DFT results

Crystal; Space group; Case; Theory; Remark; Result; experimental value
HgSb4; P21/c; (001) slab, 9.5 Å film; DFT (PBE); -; E_vac − EF 4.46 eV; -
ordered Al0.25Ga0.75P; P-43m; Sn incorporated on the Ga sublattice, 1 in 12; DFT-LDA; -; ΔE_sub 1.75 eV; -
InGaSe2; P63mc; sheet, 1 layer; r²SCAN+D3(BJ); doubtful; valence band maximum below the vacuum level 6.37 eV; -
YTiAl2O6; R3; -; r2SCAN meta-GGA; -; maximum local spin moment 0.810 μB; -
ThCr2Si2-type BaPd2As2; -; -; r2SCAN meta-GGA; -; "cell parameter a 4.501 Å; lattice parameter c 10.51 Å"; a = 4.489, c = 10.322 Å (ThCr2Si2-type tetragonal, single crystal, 300 K, powder X-ray diffraction)
CoPd3; Pm-3m; (111) surface, 4.5 Å film; AM05; -; calculated bandgap energy 0.00 eV; -
Sn2PbSi2Ge5; C2; -; DFT (PBEsol); -; "electronic density of states near the Fermi level (within about 0.4 eV) 0.060 states/eV per atom; energy relative to the composition-weighted average of Sn2Si3Ge5 and Sn2Pb3Ge5 in their C2 forms 9.230 meV per atom"; -
Sc2PBr2Cl; Pmmm; -; PET-MAD-S 1.6 (machine-learned potential); -; "G_VRH 39.40 GPa; polycrystalline Young's modulus (Hill) 97.83 GPa; max. Γ phonon freq. (computed cell) 246.4 cm-1; energy relative to the composition-weighted average of Sc2PBr3 and Sc2PCl3 in their P4/mmm forms 23.41 meV per atom"; -
velikite (Cu2HgSnS4); -; neutral vacancy on the Sn sublattice, 32-atom cell, from the pure elements; MACE-MPA-0 (machine-learned potential); -; defect formation enthalpy ΔHf 3.18 eV; -
ordered Mg0.4Zn0.6O; Cm; -; DFT (PBE); -; "cell parameter a 10.80 Å; cell parameter along the b axis 3.275 Å; lattice parameter c 7.993 Å"; -
ordered InSe0.5S0.5; Pmn21; N incorporated on the S sublattice, 12.5% N; DFT (PBEsol); doubtful: the k-points may have missed a band edge, or a crossing of bands; calculated largest spacing between adjacent energy levels near the Fermi level 0.448 eV; -
TiMoCoAu; P4mm; (110) slab, 9.0 Å film; DFT (PBE); -; surface energy γ 1.76 J/m2; -
tellurium; Cmmm; (100) slab, 4.5 Å film; DFT-LDA; -; surface energy γ 0.55 J/m2; -
Al4BSb5; Imm2; -; DFT (PBEsol); -; K0 59 GPa; -
YIn2N3; Immm; (010) slab, 7.2 Å film; rev-vdW-DF2; -; surface energy γ 1.06 J/m2; -
L12 Pt3Zn; Pm-3m; -; DFT (PBEsol); doubtful; avg. Fermi velocity vF 4.105 10⁵ m/s; -
La4N3H2F; P2/m; -; DFT (PBEsol); -; "average distance from F to its 4 nearest neighbors 2.823 Å; average distance from H to its 4 nearest neighbors 2.522 Å"; -
ordered Si1.5Ge1.5N4; R-3m; -; PET-OMAD-S (machine-learned potential); -; "speed of sound (longitudinal, polycrystalline) 10.04 km s⁻¹; polycrystalline shear wave velocity 6.193 km s⁻¹; elastic-constant Debye temperature TD 975.3 K"; -
HfSSe; P3m1; Ga incorporated on the Hf sublattice, under +1% of biaxial strain in the (0001) plane, 11.1% Ga; PBE+D3(BJ); -; "calculated largest spacing between adjacent energy levels near the Fermi level 0.406 eV; calculated gap between the highest occupied and lowest unoccupied levels 0.000 eV"; -
Os4Cd3Si3; C2/m; (100) slab, 14.0 Å film; r2SCAN meta-GGA; -; E_vac − EF 3.83 eV; -
Si3C; R3m; -; WC; -; "electronic density of states near the Fermi level (within about 0.2 eV) 0.222 states/eV per atom; avg. Fermi velocity vF 8.084 10⁵ m/s"; -
ordered ZnS0.5Se0.5; R3m; neutral vacancy on the Zn sublattice (next to 3 S and 1 Se), 28-atom cell; LAK; doubtful: the moment doesn't fit the electron count, so bands are partly filled on this k-mesh; "total spin moment per cell 0.593 μB; maximum local spin moment 0.108 μB"; -
PdCd3; Pm-3m; Co incorporated on the Pd sublattice, 1 in 8; RPBE; doubtful; "total spin moment per cell 1.075 μB; maximum local spin moment 1.167 μB"; -
AlGa3PAs2Sb; Cm; -; HSE06+D3(BJ)-ATM; doubtful: it includes the strain energy of another functional's geometry; energy relative to the composition-weighted average of Ga4PAs2Sb and Al4PAs2Sb in their P-42m forms 1.282 meV per atom; -
PbGe; R-3m; (11-20) surface, 6.9 Å film; DFT (PBE); doubtful: it includes the strain energy of another functional's geometry; surface energy γ 0.23 J/m2; -
Sn3S2Se4; -; Fe incorporated on the Sn sublattice (next to 3 S and 3 Se) in a sheet, 1 in 9; DFT (PBE); -; ΔE_sub 0.70 eV; -
scheelite zirconium germanate; -; (001) slab, 10.5 Å film; HSE06@PBE; -; calculated lowest direct band-gap energy E_dir 5.839 eV; -
Ga3PAsSb; Cm; (010) surface, 4.1 Å film; DFT (PBEsol); -; valence band maximum below the vacuum level 5.17 eV; -
ordered Sn0.25Si0.75; I-42d; -; DFT-LDA; -; volume per atom 17.9 Å^3/atom; -
Pt3ZnO6; Cmmm; neutral H interstitial, 30-atom cell, from the pure elements; DFT (PBEsol); -; defect formation enthalpy ΔHf 0.36 eV; -
2H-silicon carbide; P63mc; neutral Li interstitial, 36-atom cell, Si-rich; PBE+D3(BJ); doubtful: it includes the strain energy of another functional's geometry; defect formation enthalpy ΔHf 3.09 eV; -
Ge2SiN4; P21/m; O incorporated on the N sublattice (site 3 of 4), 1 in 16; PBE+D3(BJ); doubtful: it includes the strain energy of another functional's geometry; ΔE_sub -0.32 eV; -